C5H8N2O (P-1): calculated and measured properties

Volume
- calculated, r2SCAN+rVV10: 8.55 Å³/atom
- lab: 9.76 Å³/atom (293 K, diffraction)